Calculated properties

Crystal & Space group & Case & Functional & Remark & Result & experiment \\
\hline
Mo2SeTe3 & - & sheet, +0.5% uniaxial strain along a shortest lattice vector & r²SCAN & doubtful & VBM depth below vacuum 5.28 eV & - \\
rhombohedral MnTi$_{2}$ZrO$_{6}$ & #146 & - & LDA & doubtful: it includes the strain energy of another functional's geometry & enthalpy of formation -3.10 eV/atom & - \\
Ta2AsP & Imm2 & - & RPBE & - & average DOS within approximately ±0.2 eV of the Fermi level 0.132 states/eV per atom & - \\
hexagonal ZnSnS$_{2}$ & #187 & at 1 GPa & rev-vdW-DF2 & - & dilatation ΔV/V -4.776 % & - \\
orthorhombic ordered In$_{0.5}$Al$_{0.5}$N & #31 & - & PBEsol & - & lattice parameter a 3.296 angstrom; b-axis lattice constant 5.844 angstrom; lattice parameter c 5.289 angstrom; D$_{calc}$ 5.536 g/cm3; mean nearest-neighbor separation 1.948 angstrom & - \\
monoclinic Si$_{5}$Ge$_{7}$ & #8 & - & PBEsol & - & volume 21.5 Å³ per atom & - \\
alpha-SnCN$_{2}$H$_{5}$I$_{3}$ & #38 & +1.5% axial strain in the [010] direction & SevenNet-l3i5 (machine-learned potential) & - & volume 22.0 Å³ per atom & unstrained SnCN2H5I3 (Amm2): volume = 21.13 Å³/atom (340 K, diffraction) \\
cubic ZrSn$_{3}$C$_{4}$ & #215 & +1.5% axial strain along [001] at fixed cross-section & LDA & doubtful: it includes the strain energy of another functional's geometry & ΔE vs. the undeformed cell 6.455 meV per atom & - \\
cubic K$_{2}$SeBr$_{6}$ & #225 & - & LDA & - & calculated E$_{gap}$ 1.46 eV & - \\
trigonal CoNiAl & #156 & -2.25% biaxial (10$\bar{1}$0) strain at constant perpendicular cell length & EAM (force field) & - & ΔE vs. the undeformed cell 16.38 meV per atom; avg. in-plane stress (+ = tension) -10.35 GPa & - \\
InAl3P2As2 & Pmm2 & at 1 GPa & r²SCAN & - & calculated direct band gap 1.692 eV & - \\
orthorhombic VHfTa$_{2}$C$_{2}$ & #38 & at 6 GPa & LAK & - & calculated E$_{gap}$ 0.00 eV & - \\